Calculated properties

Q: What does PBEsol give for Mo₂WN₃ (C2/m) (uniaxial strain ε = +1.2% along [001])?
A: The average volume per atom is 9.9 A^3/atom.

Q: What does HSE06 give for Zn₄Cd₃SnO₈ (Cm)?
A: The computed VBM–CBM gap is 1.39 eV.

Q: What does PBEsol give for ordered Ga₀.₂₅Al₀.₇₅P (Pmm2)?
A: The DOS near EF (about ±0.2 eV) is 0.214 states/eV per atom.

Task: estimate the PBE result for YF₃ (Pnma).
Answer: longest Y bond length in the first coordination shell 2.367 Å

Q: What does CHGNet 0.3.0 (machine-learned potential) give for BiTl₂Rb (Fm-3m) (ε_biax = +1.6% in the (001) plane)?
A: The average volume per atom is 36.1 A^3/atom.

Q: What does SevenNet-0+D3(BJ) (machine-learned potential) give for ordered GaP₀.₂As₀.₈ (R3m)?
A: The bulk modulus B is 67 GPa.

Q: What does TPSS give for Hg2P3 (C2/m)?
A: The computed VBM–CBM gap is 0.00 eV.

Task: estimate the PW91 result for IrCo3Si4 (R3) (+2% uniaxial strain along [0001]).
Answer: computed VBM–CBM gap 0.00 eV

Task: estimate the PBEsol result for Mg₃PAs (Pmm2) (ε_biax = +1% in the (001) plane) (remark: doubtful).
Answer: static k value 13.5

Q: What does RPBE give for MnSrO₃ (P6₃/mmc) (↑↓↑↓ spin stacking of (0001) planes)?
A: The computed VBM–CBM gap is 1.89 eV.
When MnSrO3 (4H hexagonal perovskite, P63/mmc) is measured, the band gap is 2.5 eV (film, UV-Vis transmission).

Q: What does PET-OMat-S (machine-learned potential) give for MoFeNi₂ (P4/mmm)?
A: The heat of formation is 0.00 eV atom⁻¹.

Task: estimate the PBEsol result for Nb₃CrS₆ (P6₃22) (in the ferromagnetic phase) (remark: doubtful).
Answer: DOS near EF (about ±0.4 eV) 0.265 states/eV per atom and maximum local spin moment 2.520 μB